First-principles data

Calculations on Al4Te2SeS (P3m1) with MACE-MPA-0+D3(BJ) (machine-learned potential) yield a bulk modulus of 31 GPa.

With PBE, we obtain for BTO (Amm2) a density of 5.715 g/cm³, a mean distance to the nearest neighbour of 2.069 Å, a lattice constant a of 3.982 Å, a lattice constant b of 5.808 Å, a lattice constant c of 5.859 Å and a shortest distance from Ti to another atom of 1.849 Å. In the lab, BaTiO3 (Amm2) shows a = 3.99, b = 5.669, c = 5.682 Å (diffraction, on the paper's own axes). In the lab, BaTiO3 (perovskite, P4mm) shows a density of 6 g/cm³ (approximate).